Calculated properties

At the vdW-DF2 level, Sc5Si3 (space group P63/mcm) shows a volume of 20.4 Å³/atom.
According to r2SCAN, chalcopyrite AgGaS2 (space group I-42d) has a formation energy of -0.63 eV/atom. In experiments on AgGaS2 (I-42d), the formation enthalpy is -302.8 kJ/mol (298 K, EMF).
At the r2SCAN level, Rb5Li6B11O22 (space group C2, #5) shows a lattice constant a of 11.648 Å, a lattice constant b of 7.112 Å, a lattice constant c of 13.785 Å and a cell angle β of 107.10 degrees.
At the PBEsol, Reuss's bound, as under hydrostatic pressure level, body-centered orthorhombic BeH2 shows a bulk modulus of 27 GPa.
According to r2SCAN, Na2Ti6O13 (space group C2/m, #12) has a calculated band gap of 3.44 eV. Experimentally, Na2Ti6O13 (C2/m) has a band gap of 3.5 eV (powder).
According to r2SCAN+rVV10, Cu3Au-type PdCu3 has a lattice constant a of 3.657 Å. In the lab, PdCu3 (Pm-3m) shows a = 3.662 Å (α', ordered Cu3Au type).
According to LDA, BaHgS2 (space group Pmc21) has a formation energy of -1.25 eV/atom.
According to LDA, stibiocolumbite (NbSbO4) has an electronic permittivity of 6.52.
At the r2SCANh level, hexagonal YMnO3 (space group P63cm, #185) shows a calculated least direct gap of 2.08 eV. Measurements on it find an optical gap of 1.35 eV (powder, absorption edge).
At the HSE06 level, rocksalt NiO shows a TO phonon at Γ of 381 cm⁻¹. Measurements on it find a zone-centre TO phonon of 401 cm⁻¹ (298 K, infrared absorption).
At the MS2 level, tetragonal Zn3P2 shows a formation energy of -0.11 eV/atom. Experiment gives it a formation enthalpy of -159.1 kJ/mol (298 K).
At the HSEsol level, LaCu2 (space group P6/mmm, #191) shows a formation energy of -0.17 eV/atom.
According to r2SCANh, ferruccite (NaBF4) has a volume of 11.6 Å³/atom. When it is measured, the volume is 12.11 Å³/atom (diffraction).
According to r2SCAN, filled skutterudite EuRu4Sb12 has a volume of 24.0 Å³/atom.
At the r2SCAN+rVV10 level, Sc2Co (space group I4/mcm, #140) shows a cohesive energy of 4.60 eV per atom.
According to r2SCAN+D4, Li2GeO3 (space group Cmc21, #36) (remark: the highest polar mode's) has a TO phonon at Γ of 814 cm⁻¹.
At the vdW-DF2 level, AgBiP2Se6 (space group R-3, #148) shows a lattice constant a of 6.975 Å and a lattice constant c of 41.614 Å. As measured, it has a = 6.644, c = 39.636 Å (powder X-ray diffraction).
At the QSGW level, BiTeCl (space group P63mc, #186) (on the r2SCAN+rVV10 structure) shows a calculated least direct gap of 2.36 eV. In experiments on it, the band gap is 0.7 eV (polar hexagonal layered, optical spectroscopy).
At the PBE+D3 level, Pb2MnO4 (space group P-421c, #114) shows a spin moment of Mn of 2.33 μB.
According to BEEF-vdW, Ti2InC MAX phase has a bulk modulus of 125 GPa. As measured, it has a bulk modulus of 148 GPa (MAX phase).
At the AM05, Reuss's bound, as under hydrostatic pressure level, BaV2O6·H2O (space group P212121) shows a bulk modulus of 22 GPa.
According to G0W0@r2SCAN, scheelite-type BaWO4 (on the r2SCAN structure) has a calculated band gap of 7.42 eV.
At the PBE level, ScAg2 (space group I4/mmm, #139) shows a volume of 19.0 Å³/atom.
According to optB86b-vdW, spinel MnCr2S4 has a spin moment of Mn of 3.81 μB and a spin moment of Cr of 2.52 μB. In the lab, it shows an ordered moment of 4.7 μB (for Mn, at 4.2 K, by neutron diffraction) and an ordered moment of 3 μB (for Cr, at 4.2 K, by neutron diffraction).